{"compound": "In3AlPN3", "space_group": "P3m1", "method": "DFT-LDA", "mean atomic volume [Å^3/atom]": 16.2}
{"compound": "2H-SiC", "space_group": "P63mc", "system": "-4.5% uniaxial strain along [0001], other dimensions held", "method": "SevenNet-0 (machine-learned potential)", "strain energy E_s [meV atom⁻¹]": 28.25, "uniaxial normal stress (compression negative) [GPa]": -19.56}
{"compound": "baddeleyite-type TiO2", "space_group": "P21/c", "system": "+3% biaxial strain in the (001) plane", "method": "DFT (PBEsol)", "mean atomic volume [Å^3/atom]": 10.0, "lab value": "unstrained TiO2 (P21/c): volume = 8.68 Å³/atom (diffraction)"}
{"compound": "Sc4Au3Tl", "space_group": "R-3m", "system": "at 3 GPa", "method": "r2SCAN meta-GGA", "DOS near E_F (about ±0.2 eV) [states/eV per atom]": 0.686}
{"compound": "Ti3Mn2Fe", "space_group": "P4/mmm", "method": "r2SCAN meta-GGA", "remark": "doubtful", "wavenumber of the lowest-lying optical phonon at the Brillouin zone centre (negative if imaginary) [1/cm]": -60.49}
{"compound": "Li2CaI4", "space_group": "C2/m", "method": "r²SCAN+D3(BJ)-ATM", "remark": "without LO-TO splitting", "ω_max(Γ) [1/cm]": 323}
{"compound": "GaNbO4 (gallium niobate)", "space_group": "I-4", "method": "HSE06 hybrid DFT", "formation energy per atom [eV per atom]": -2.45}
{"compound": "ordered Ti2Mg0.25Cd0.75", "space_group": "C2/m", "method": "DFT (PBEsol)", "formation energy per atom [eV per atom]": -0.08}